compound; space group; case; measured; method; remark; result
SnGeSi2; Pna21; -; -; r2SCAN meta-GGA; -; bulk modulus 74 GPa
GaLi₂Mg; #215; -; -; r2SCAN meta-GGA; -; "modulus of elasticity in shear 28 GPa; E 68 GPa"
MnO₄Pt; #14; -; -; r2SCAN+U; -; bulk modulus 127 GPa
Bi₂CaZn; #139; -; -; Ziman's formula (on r2SCAN's electron-phonon coupling, with PBEsol's spin-orbit correction); -; (1/ρ)(dρ/dT) of the phonon-limited resistivity at room temperature in r2SCAN with any SOC correction 0.340 % per K
Al₂P₄SnZn; #121; -; -; HSE06 hybrid DFT; -; "calculated minimum vertical gap between the valence and conduction bands 2.28 eV; calculated band gap including spin-orbit coupling 1.98 eV"
Li₁₁NaP₄; #156; -; -; r2SCAN+rVV10; -; E_f -0.75 eV/atom
Ta2Se; C2/m; -; Ta2Se (P4/nmm): volume = 18.67 Å³/atom (diffraction); r2SCAN meta-GGA; -; mean atomic volume 18.5 Å3/atom
BaInLa₆; #123; -; -; r2SCAN meta-GGA; -; E_f -0.15 eV/atom
chalcopyrite silver gallium telluride; -; -; -; r2SCAN+rVV10 with independent particles and HSE06's gap, where absorption reaches 1 per μm; -; photon energy at which the absorption coefficient reaches 1 μm⁻¹ 1.41 eV
In₂LiNaTe₈Zn₄; #6; -; -; a photodiode's simulation (drift-diffusion, with HSE06's gap and AMSET on r2SCAN's bands); -; "photodiode f_3dB 32.17 GHz; bandwidth-efficiency product (BEP) 31.54 GHz; saturation photocurrent density 6093.7 A/cm²; quantum efficiency η at λ = 470 nm 98 %"
CuS₃TlZr; #63; temperature: 900, bands: hse06, carriers: electrons, doping: 19; -; AMSET without the carriers' screening of phonons (r2SCAN's bands fitted to HSE06's, with spin-orbit coupling); -; "thermoelectric power from AMSET for 10¹⁹ electrons/cm³ at 900 K -545 μV K⁻¹; (S²σ)_max (n-type, T = 900 K, AMSET) 11.2 μW/(cm K²); peak n-type thermoelectric power factor S²σ at 900 K along the most favorable axis, from AMSET 31.9 μW/(cm K²); best-to-worst-axis S²σ ratio at 900 K from AMSET, at the electron concentration that maximizes the best-axis S²σ 56.7; peak dimensionless figure of merit for electron carriers at 900 K with an assumed phonon thermal conductivity κph 0.68"
Bi12SnO20; I23; wavelength: 248, thickness: 2000, diameter: 50, bias: 3, gap: HSE06, bands: semilocal, shift: 1.48; -; HSE06, with r2SCAN's spin-orbit correction and a shift set by hand; with an input set by hand; calculated photodiode band gap 4.81 eV
Ir₂Mg₃; #139; start: r²SCAN; -; G0W0@r2SCAN; -; "inelastic lifetime τ of 2 eV electrons in the G0W0 approximation 7.3 fs; G0W0 electron inelastic scattering length at 2 eV 5.2 nm; inelastic lifetime τ of 2 eV holes in the G0W0 approximation 3.1 fs; hole IMFP at 2 eV (G0W0) 0.9 nm; G0W0 electron inelastic scattering length at 5 eV 1.9 nm"
AsGe₃P₃; #62; -; -; HSE06 hybrid DFT; -; magnetic moment 0.00 μB per atom
AlAs₃In₃LiSe₂; #44; -; -; r2SCAN+rVV10; -; "mass density 4.87 g/cm^3; energy relative to competing phases 43 meV/atom; cohesive energy 3.46 eV/atom"
MoO₉W₂; #3; -; -; HSE06 hybrid DFT; -; "calculated minimum vertical gap between the valence and conduction bands 3.69 eV; mass density 5.89 g/cm^3; energy relative to competing phases 17 meV/atom"
barium orthotitanate (Ba₂TiO₄); #14; temperature: 300; -; HSE06 hybrid DFT; -; "lattice contribution to the thermal conductivity at room temperature, maximum over all directions (Boltzmann transport, HSE06) 1.32 W/(m·K); directionally averaged lattice thermal conductivity κL of the isotopically pure crystal at room temperature from the HSE06 phonon BTE 1.10 W/(m·K); proportion of heat-carrying phonon scattering due to 4-phonon interactions at room temperature (Peierls-Boltzmann equation, HSE06 hybrid functional) 15.3 %; HSE06 BTE mean free path Λ50 at 50% thermal conductivity accumulation at room temperature 10.7 nm; κL along a at room temperature (HSE06, BTE) 1.01 W/(m·K); κ_lat along the b axis at room temperature from the phonon Boltzmann equation in HSE06 1.32 W/(m·K)"
AgCuGeSe₃; #9; -; -; r2SCAN meta-GGA; -; bulk modulus 59 GPa
In4S3; Pnnm; temperature: 300; -; derived from AMSET without the carriers' screening of phonons (r2SCAN's bands fitted to HSE06's, with spin-orbit coupling), and from the phonons' Boltzmann equation (r2SCAN); -; peak p-type ZT at 600 K with the lattice thermal conductivity scaled from 300 K 0.5
NbOI2; C2; -; NbOI2 (C2): optical gap = 1.74 eV (nanostructure, 100 nm, optical absorption); G0W0 with spin-orbit coupling; -; calculated Eg 1.76 eV
N₃Zr₄; #139; -; -; r2SCAN meta-GGA; -; mean atomic volume 13.8 Å3/atom
Ag3PS4; I-42m; -; -; r2SCAN+rVV10; -; "mass density 4.70 g/cm^3; cohesive energy 3.40 eV/atom"
O₃RaSi; #19; -; -; r2SCAN meta-GGA; -; E_f -3.17 eV/atom
copper scandium oxide (CuScO₂); #33; -; -; r2SCAN meta-GGA; -; E_f -2.29 eV/atom
GaO₆Rh₃; #7; -; -; r2SCAN meta-GGA; -; "modulus of elasticity in shear 106 GPa; E 278 GPa"
NaCuSb2; Pna21; temperature: 900, bands: hse06, carriers: electrons, doping: 19; -; strained cells' stresses (r2SCAN); -; longitudinal elastic modulus (AMSET input) 85 GPa
AlMo₃O₈; #2; -; -; r2SCAN meta-GGA; -; E_f -2.33 eV/atom
TlSb; Fm-3m; -; -; r2SCAN meta-GGA; -; E_f 0.17 eV/atom
CoO₃Pt; #148; -; -; r2SCAN meta-GGA; -; "largest site-resolved magnetic moment 2.48 Bohr magnetons; spontaneous magnetization 0.00 T; ferromagnetic stabilization energy relative to the lowest competing magnetic order -4 meV per magnetic atom"
CsHf₆O₁₃Rb; #8; (010) surface plane; -; r2SCAN meta-GGA; -; surface formation energy 0.94 J m-2
O₈SnV₃; #1; -; -; r2SCAN+U; -; calculated Eg 0.95 eV
AsGeInS; #186; -; -; r2SCAN+rVV10; -; bulk modulus 33 GPa